In the lab, SnI4 (Pa-3) shows an optical gap of 2.6 eV (film, UV-vis absorption). At the GW (G0W0@LDA) level, stannic iodide in No. 215 shows a theoretical lowest direct bandgap of 2.244 eV.